1. SrBa2I6 (P-62m, #189), -0.8% uniaxial strain parallel to [11-20]: LAK calculated band gap 3.37 eV
2. NbScCa2O6 (Fm-3m, #225): WC (remark: doubtful: it includes the strain energy of another functional's geometry) formation energy -3.17 eV per atom
3. CoPtFe3Mn (Pmm2, #25): DFT-LDA (remark: doubtful) density of states within about 0.2 eV of the Fermi level 1.395 states/eV per atom, spin polarisation near the Fermi level -1.54 %, largest spin moment on one atom 1.831 μB, magnetocrystalline anisotropy (positive for an easy axis) 0.115 meV/atom, magnetocrystalline anisotropy per volume (positive for an easy axis) 1.689 MJ/m³, orbital moment of the most magnetic element 0.047 μB
4. stibnite-type Bi2S3, (100) biaxial strain, ε = +3%: PET-OMAD-S+D3(BJ) (machine-learned potential) energy relative to the unstrained cell 11.81 meV/atom, mean in-plane stress, positive in tension 2.616 GPa
5. Sn4VS10 (P-3m1, #164): rVV10 density 4.158 g/cm³, mean distance to the nearest neighbour 2.579 Å, lattice constant a 3.678 Å, lattice constant c 28.85 Å, mean distance from the S site to its 3 nearest neighbours 2.579 Å
6. WHf2Se3Te3 (Cm), at 4 GPa: r2SCAN+rVV10 density of states within about 0.2 eV of the Fermi level 0.422 states/eV per atom, shear modulus (Hill average) 34.26 GPa, Young's modulus (Hill average) 86.44 GPa, Poisson's ratio (Hill average) 0.262
7. Co2Pd2Cu3 (Imm2), +1% uniaxial strain along [100]: HSE06 hybrid DFT net magnetic moment 0.71 μB per atom
8. Pt2Si (P63/mmc): WC density of states within about 0.2 eV of the Fermi level 0.393 states/eV per atom
9. Ni3Pt2Co2 (Cm, #8): r2SCAN+rVV10 net magnetic moment 1.00 μB per atom
10. Bi2SO5 (P1, #1), at a pressure of 7.5 GPa: vdW-DF-cx mean electron effective mass 0.45 electron masses
11. K2RbCs3Sb2 (P3m1, #156): HSE06 hybrid DFT lattice constant a 6.252 Å, lattice constant c 11.91 Å, density 3.318 g/cm³, mean distance to the nearest neighbour 3.770 Å
12. RbReO3Cl (P21/m): DFT (PBEsol) (remark: doubtful: it relaxed to a cell whose proportions differ from the given one's by over 8%) density of states within about 0.4 eV of the Fermi level 0.297 states/eV per atom, spin polarisation near the Fermi level -2.49 %, largest spin moment on one atom 0.105 μB
13. Ti5C4N (Immm), +1.5% biaxial strain in the (010) plane: DFT (PBEsol) density of states within about 0.2 eV of the Fermi level 0.209 states/eV per atom, energy relative to the unstrained cell 8.319 meV/atom, mean in-plane stress, positive in tension 8.939 GPa
14. Pt3O4 (Pm-3n, #223), -1.5% uniaxial strain parallel to [001]: SG4 energy relative to the unstrained cell 1.899 meV/atom, uniaxial stress, positive in tension -3.115 GPa
15. Al3NiPdPtZr3 (P-62m, #189): r2SCAN meta-GGA formation energy -0.89 eV per atom
16. Ta4V6SnSi (P-3m1): PET-OMat-S (machine-learned potential) formation energy -0.19 eV per atom
17. ZnSnSrSb2 (Cmc21, #36): optPBE-vdW formation energy -0.43 eV per atom
18. Sn2Cu3NiCo2 (Pm, #6), -1% uniaxial strain parallel to [001]: SevenNet-0 (machine-learned potential) volume 13.5 Å³ per atom
19. Li2RbBrCl2 (Immm, #71), +1.6% axial strain along [010] at fixed cross-section: DFT-LDA energy relative to the unstrained cell 0.722 meV/atom, uniaxial stress, positive in tension 0.720 GPa
20. GaPtMo (Cmmm, #65), +1% uniaxial strain parallel to [100]: HSE06 hybrid DFT (remark: doubtful: it relaxed to a cell whose proportions differ from the given one's by over 8%) volume 15.2 Å³ per atom
21. MoP (P-6m2), +2% biaxial strain in the (11-20) plane: PBEsol+SOC density of states within about 0.2 eV of the Fermi level 0.398 states/eV per atom, mean Fermi velocity 6.137 10⁵ m/s, energy relative to the unstrained cell 16.83 meV/atom, mean in-plane stress, positive in tension 9.277 GPa
22. Al2ZnSe4 (R3m, #160): r2SCAN+D3(BJ) volume 22.6 Å³ per atom [expt.: Al2ZnSe4 (I-4): volume 23.58 Å³/atom (diffraction)]
23. Zn3SSeTe (Imm2, #44), -3% uniaxial strain parallel to [010]: DFT (PBEsol) hole mass (harmonic mean over directions) 0.223 m_e, energy relative to the unstrained cell 5.549 meV/atom, uniaxial stress, positive in tension -2.530 GPa
24. Ga3InN3Sb (Cm, #8), (001) biaxial strain, ε = -1.2%: r2SCAN meta-GGA (remark: doubtful) energy relative to the unstrained cell 1.535 meV/atom
25. MoCoNi2Si5 (Imm2), +2% biaxial strain in the (100) plane: r2SCAN meta-GGA density of states within about 0.2 eV of the Fermi level 0.516 states/eV per atom, energy relative to the unstrained cell 10.72 meV/atom, mean in-plane stress, positive in tension 6.383 GPa
26. Al6Mn2LuLa (Fm-3m, #225): DFT (PBEsol) Poisson's ratio (Hill average) 0.282, longitudinal speed of sound in a polycrystal 5.482 km/s, transverse speed of sound in a polycrystal 3.020 km/s, elastic Debye temperature 377.7 K
27. CClN (Imm2, #44): AFQMC cohesive energy 4.223 eV/atom
28. Pd2S3 (R-3m, #166): DFT-LDA formation energy -0.36 eV per atom
29. V2NbSe4Te2 (P-6m2): rev-vdW-DF2 density 6.233 g/cm³, mean distance to the nearest neighbour 2.609 Å, lattice constant a 3.399 Å, lattice constant c 20.39 Å, mean distance from the Nb site to its 6 nearest neighbours 2.799 Å
30. AlFe2Si (P4/mmm, #123): DFT (PBEsol) volume 10.8 Å³ per atom
31. Ga4AlP5 (R3m), +0.8% biaxial strain in the (0001) plane: DFT (PBEsol) hole mass (harmonic mean over directions) 0.247 m_e, energy relative to the unstrained cell 1.418 meV/atom, mean in-plane stress, positive in tension 1.521 GPa
32. AlNi2Mg (P63/mmc, #194): vdW-DF-cx lowest optical phonon at the zone centre (negative if imaginary) 109.2 cm⁻¹